Computed values

SrPb<sub>3</sub>Se<sub>4</sub> (Pm-3m) by r2SCAN+rVV10 → enthalpy of formation -1.10 eV per atom
YCoGa<sub>2</sub> (Cmcm) by r2SCAN → mean atomic volume 17.1 A^3/atom
FeRuSb<sub>4</sub> (P2/m) by r2SCAN → site magnetic moment (max.) 1.68 μB, J<sub>s</sub> 0.00 T, unsigned degree of spin polarisation at E<sub>F</sub> 0.0 %, energy gain of the FM state over the most stable alternative spin configuration -38 meV per magnetic atom
AgPbSeF (P4/nmm) by r2SCAN+rVV10 → enthalpy of formation -1.19 eV per atom
KZn₂(BO₃)Cl₂ (#155) by HSE06 → calculated VBM–CBM gap 5.53 eV; vs experimental value: optical gap 6.39 eV (UV absorption)
6H-SrMnO<sub>3</sub> by r2SCAN+U → mean atomic volume 11.4 A^3/atom
La<sub>2</sub>Pt<sub>3</sub>Ge (P6<sub>3</sub>/mmc) by r2SCAN → enthalpy of formation -1.08 eV per atom
Hf<sub>2</sub>Co<sub>2</sub>Sn (P4/mbm) by r2SCAN → crystal density 11.65 g/cm^3, energy relative to competing phases 33 meV atom⁻¹, E<sub>coh</sub> 5.46 eV per atom, DOS at E<sub>F</sub> 0.24 per eV per atom
ordered In<sub>0.5</sub>Al<sub>0.5</sub>F<sub>2</sub> (P4/mbm) by HSE06 → calculated VBM–CBM gap 3.71 eV
α-As<sub>2</sub>Te<sub>3</sub> (C2/m) by HSE06 → calculated VBM–CBM gap 0.76 eV; vs experimental value: band gap 1.0 eV (monoclinic, 0 K)
Ti<sub>2</sub>SBr<sub>2</sub> (C2/m), double counting: following, kelvin: 600 by PBEsol+DMFT at 600 K, paramagnetic → paramagnetic DMFT band gap 0.0 eV, DMFT mass enhancement 1.6, Sommerfeld coefficient γ per formula unit from DMFT 12.2 mJ/(mol K²), largest PM-state long-lived site magnetic moment along one axis calculated with DMFT 0.5 μB, maximum DMFT instantaneous local moment √⟨m_z²⟩ 1.67 μB
NbCoGe (P4/nmm) by r2SCAN → mean atomic volume 14.1 A^3/atom
Cs<sub>2</sub>AuI<sub>7</sub> (I4/mmm) by r2SCAN+rVV10 → crystal density 4.89 g/cm^3, E<sub>coh</sub> 2.32 eV per atom
CsTiBr<sub>3</sub> (P6<sub>3</sub>/mmc) by r2SCAN+U+rVV10 → degree of spin polarisation of a current flowing in the best direction 0.0 %, maximum altermagnetic spin splitting 0.00 eV, average altermagnetic spin splitting 0.000 eV
NbVF<sub>6</sub> (P2<sub>1</sub>/c) by r2SCAN+rVV10 → crystal density 3.87 g/cm^3, E<sub>coh</sub> 5.33 eV per atom
PrMg<sub>2</sub>PdSn (I4/mmm) by PBEsol with the coupling to phonons → γ 7.24 mJ/(mol K²)